Simulation summary

compound	symmetry	system	theory	result	observed
trigonal ordered Sn0.75Si0.75Ge0.5C	P3m1, trigonal	+1% uniaxial strain along [1-100]	rev-vdW-DF2	average strain perpendicular to the loading direction -0.246 %	-
CsCl-type thallous iodide	-	-	r2SCAN	average volume per atom 38 A^3/atom	volume 36.99 Å³/atom (diffraction)
Li4SrSe2I2	P4/mmm	-	PBE0@PBE	calculated E_gap 3.9 eV	-
orthorhombic In7NP3As3	Imm2, orthorhombic	+1.5% biaxial strain in the (001) plane, other dimensions held	SevenNet-l3i5+D3(BJ) (machine-learned potential)	E_strained − E_unstrained 5.166 meV/atom; mean in-plane stress σ_∥ (positive = tensile) 2.146 GPa	-
monoclinic Al6TiTa	C2/m, monoclinic	-	PET-MAD-S 1.6 (machine-learned potential)	modulus of rigidity (Hill average) 96.30 GPa; polycrystalline Young's modulus (Hill) 224.2 GPa	-
Cu2InAlO4	Imm2	-3% biaxial strain in the (100) plane	PBEsol	E_strained − E_unstrained 25.90 meV/atom; mean in-plane stress σ_∥ (positive = tensile) -11.78 GPa	-
chalcopyrite silver aluminum ditelluride	-	+3% uniaxial strain along [100]	PET-OMAD-S (machine-learned potential)	average volume per atom 30 A^3/atom	unstrained AgAlTe2 (I-42d): volume 29.31 Å³/atom (diffraction)
gamma-TaNO	-	+1.5% shear strain between [001] and [010]	PET-MAD-S 1.6 (machine-learned potential)	E_strained − E_unstrained 0.498 meV/atom; tangential stress 0.830 GPa	-